Simulation summary

[DFT-PBEsol] Fe5B2P in I4/mcm: a-axis length = 5.390 angstrom, unit-cell edge length c = 10.22 angstrom, density = 7.425 g/cm3, average nearest-neighbor distance = 2.081 angstrom, minimum distance from Fe to its nearest neighbors = 2.131 angstrom, distance from Fe to its farthest first-shell neighbor = 2.586 angstrom [experimental value: a = 5.477, c = 10.349 Å (tetragonal Cr5B3 type, 20 K, powder XRD)]
[DFT-PBEsol] WMo2N3 in P-3m1, under uniaxial strain of -2% in the [1-100] direction: a-axis length = 2.792 angstrom, unit-cell edge length c = 17.12 angstrom, density = 11.85 g/cm3, average nearest-neighbor distance = 2.153 angstrom, minimum distance from N to its nearest neighbors = 2.145 angstrom, distance from N to its farthest first-shell neighbor = 2.174 angstrom